HgNa2Se2 (I4/mmm, no. 139)
functional: SevenNet-0 (machine-learned potential)
cell volume per atom: 30 Å³/atom

Zn2SrSb2 (P-3m1, no. 164)
functional: DFT (r2SCAN)
cell volume per atom: 27 Å³/atom
experimental value: volume = 27.06 Å³/atom (diffraction)

Cd2SrSb2 (P-3m1, no. 164)
functional: DFT-PBEsol
cell volume per atom: 30 Å³/atom
experimental value: volume = 30.04 Å³/atom (diffraction)

stannite-type ZnCu2GeTe4
functional: DFT-PBEsol
cell volume per atom: 27 Å³/atom

hexagonal La2O3 (P-3m1), -3.6% uniaxial strain along [0001]
functional: PET-MAD-S 1.6 (machine-learned potential)
cell volume per atom: 16 Å³/atom
experimental value: unstrained La2O3 (Ia-3): volume = 18.62 Å³/atom (diffraction)

Pb (Fm-3m), at 2 GPa
functional: PET-OMAD-S (machine-learned potential)
cell volume per atom: 29 Å³/atom
experimental value: Pb (Fm-3m) at ambient pressure: volume = 30.32 Å³/atom (diffraction)

NiAs-type CuSn
functional: DFT (r2SCAN)
cell volume per atom: 19 Å³/atom
experimental value: volume = 19.33 Å³/atom (diffraction)

AgNCO (R3m, no. 160)
functional: DFT-PBE
cell volume per atom: 16 Å³/atom

Al3BN2P2 (P-4m2, no. 115), +1.6% strain applied along the [001] axis
functional: DFT (LDA)
cell volume per atom: 13 Å³/atom

ordered Si0.25Ge0.75O2 (Immm, no. 71)
functional: DFT-PBEsol
cell volume per atom: 9 Å³/atom

B2AlN3 (P3m1)
functional: DFT-PBEsol
cell volume per atom: 7 Å³/atom

Ag (Fm-3m), -0.75% biaxial strain in the (001) plane
functional: revPBE
remark: doubtful: the k-mesh, or the interpolation on it, may be too coarse
cell volume per atom: 18 Å³/atom
experimental value: unstrained Ag (Fm-3m): volume = 17.05 Å³/atom (293 K, diffraction)

SnSi5 (I-4m2, no. 119)
functional: DFT-PBE
cell volume per atom: 23 Å³/atom

Ti2CS (P63/mmc), -1% biaxial strain in the (0001) plane
functional: DFT (r2SCAN)
cell volume per atom: 12 Å³/atom
experimental value: unstrained Ti2CS (P63/mmc): volume = 12.49 Å³/atom (diffraction)

CsHgBr3 (Pm-3m)
functional: PET-OMat-S (machine-learned potential)
cell volume per atom: 37 Å³/atom
experimental value: volume = 38.42 Å³/atom (diffraction)

hexagonal TaB2, -2.4% strain applied along the [11-20] axis
functional: DFT-PBEsol
cell volume per atom: 9 Å³/atom
experimental value: unstrained TaB2 (P6/mmm): volume = 8.90 Å³/atom (diffraction)

wurtzite BP (P63mc, no. 186)
functional: DFT-PBEsol
cell volume per atom: 12 Å³/atom
experimental value: BP (F-43m): volume = 11.68 Å³/atom (diffraction)

Sn2CuAg (Pmm2, no. 25)
functional: DFT-PBEsol
cell volume per atom: 21 Å³/atom

ZnTe, (001) biaxial strain, ε = -0.5%
functional: DFT (LDA)
cell volume per atom: 27 Å³/atom
experimental value: unstrained ZnTe (F-43m): volume = 28.08 Å³/atom (diffraction)

rocksalt PbTe (Fm-3m, no. 225)
functional: TPSS
cell volume per atom: 35 Å³/atom
experimental value: volume = 33.90 Å³/atom (diffraction)

perovskite MgKF3 (Pm-3m, no. 221)
functional: RPBE
cell volume per atom: 14 Å³/atom
experimental value: volume = 12.67 Å³/atom (diffraction)

Cr3Si-type OsNb3
functional: revPBE
cell volume per atom: 17 Å³/atom
experimental value: volume = 16.93 Å³/atom (diffraction)

ordered ZnS0.5Se0.5 (P-4m2, no. 115), (001) biaxial strain, ε = -1%
functional: Stillinger-Weber (force field)
cell volume per atom: 21 Å³/atom

HfSiO4 (I41/amd, no. 141), P = 3 GPa
functional: DFT-PBEsol
cell volume per atom: 11 Å³/atom
experimental value: HfSiO4 (I41/amd) at ambient pressure: volume = 10.73 Å³/atom (diffraction)

rocksalt NaBr (Fm-3m, no. 225), (110) biaxial strain, ε = -0.5%
functional: SCAN
cell volume per atom: 26 Å³/atom
experimental value: unstrained NaBr (Fm-3m): volume = 26.65 Å³/atom (305 K, diffraction)

antifluorite Na2S, P = 8 GPa
functional: DFT-PBEsol
cell volume per atom: 19 Å³/atom
experimental value: Na2S (Fm-3m) at ambient pressure: volume = 23.39 Å³/atom (diffraction)

ordered Mg0.5Zn0.5Te (P-4m2, no. 115), (001) biaxial strain, ε = -3%
functional: LAK
cell volume per atom: 31 Å³/atom

hexagonal MgB2, P = 10 GPa
functional: DFT (r2SCAN)
cell volume per atom: 9 Å³/atom
experimental value: MgB2 (P6/mmm) at ambient pressure: volume = 9.68 Å³/atom (diffraction)

AlB2-type ZrB2 (P6/mmm)
functional: DFT-PBEsol
cell volume per atom: 10 Å³/atom
experimental value: volume = 10.18 Å³/atom (diffraction)

TiGe (P-3m1, no. 164)
functional: DFT-PBEsol
cell volume per atom: 17 Å³/atom

Nb, P = 6 GPa
functional: EAM (force field)
cell volume per atom: 17 Å³/atom
experimental value: Nb (Im-3m) at ambient pressure: volume = 18.07 Å³/atom (diffraction)

ordered ZnSe0.5Te0.5 (P-4m2, no. 115)
functional: PET-OMAD-S (machine-learned potential)
cell volume per atom: 25 Å³/atom